At the vdW-DF3-opt2 level, NaYbS2 in R-3m shows a volume of 21.7 Å³/atom. Experiment gives NaYbS2 (R-3m) a volume of 22.07 Å³/atom (diffraction). At the DFT (PBEsol) level, GaBr3 in P21/c shows a volume of 34.2 Å³/atom. Experimentally, GaBr3 (P21/c) has a volume of 32.76 Å³/atom (diffraction). According to HSEsol, Cs2Hg3I8 in Cm has a volume of 45.8 Å³/atom. Experiment gives it a volume of 45.23 Å³/atom (294 K, diffraction). According to AM05, Ba2B10O17 in P-1 (remark: it relaxed far from the starting structure) has a volume of 11.0 Å³/atom. When Ba2B10O17 (P-1) is measured, the volume is 10.64 Å³/atom (296 K, diffraction). At the revPBE+D3 level, Cu2SnS3 in Cc shows a volume of 19.4 Å³/atom. When Cu2SnS3 (Cc) is measured, the volume is 20.06 Å³/atom (293 K, diffraction). According to r2SCANh, apatite Ca5(PO4)3F has a volume of 12.4 Å³/atom. As measured, it has a volume of 12.50 Å³/atom (diffraction). According to hybrid DFT (HSE06), MnP-type IrSi in Pnma has a volume of 13.9 Å³/atom. Experiment gives it a volume of 13.99 Å³/atom (diffraction). At the LAK level, GdB6 in Pm-3m shows a volume of 9.9 Å³/atom. Experiment gives it a volume of 9.93 Å³/atom (diffraction).